Crystal  Symmetry  System  Method  Remark  Ionization potential (IP) [eV]  measured
α-cristobalite SiO2  P41212  (001) surface, 8.8 Å film  PBEsol  -  8.09  SiO2 (amorphous): ionisation energy 9.4 eV
HgTe  F-43m  (110) surface, 4.6 Å film  PBEsol  -  5.01  HgTe (F-43m): ionisation energy 5.5 eV (photoelectric threshold)
Ga4SeS3  Cm  sheet, 2 layers  PBE+D3(BJ)  doubtful  5.96  -
LiInO2  I41/amd  (001) surface, 4.6 Å film  PBE  -  5.28  -
(010)-oriented CdZnO2 surface  Pmc2_1  18.2 Å film  HSE06@PBE  -  6.87  -
Mo2S3Se  Pm  ultrathin sheet, 4 layers  r2SCAN+D3(BJ)  doubtful  5.91  -
Mg2SSe  P3m1  (11-20) surface, 12.5 Å film  HSE06@PBE  -  6.98  -
1T-SnSe2  -  ultrathin sheet, 3 layers  HSE06@PBE  -  6.34  -
Na2S  -  film with its surfaces parallel to the (111) planes, about 11 Å thick, with K for the outermost Na  PBEsol  -  2.36  -
zinc-blende AlP  F-43m  (110) surface, 7.7 Å film  PBE  -  5.78  -
(11-20)-oriented Ga4C3 surface  R-3m  8.4 Å film  PBE  -  4.43  -
(001)-oriented TiGe2O6 surface  C2  17.6 Å film  PBE  -  8.12  -
(11-20)-oriented InGaAl2Sb4 surface  R3m  4.4 Å film  PBE  -  4.98  -
2H-WS2  P63/mmc  sheet, 1 layer  r2SCAN+rVV10  -  5.92  WS2 (R3m): ionisation energy 5.74 eV (film, 1 layer)
CsCdBr3  P63/mmc  (10-10) surface, 6.6 Å film  PBEsol  -  5.71  -
(11-20)-oriented Mg2Zn2S3Se surface  P3m1  9.8 Å film  PBEsol  -  5.95  -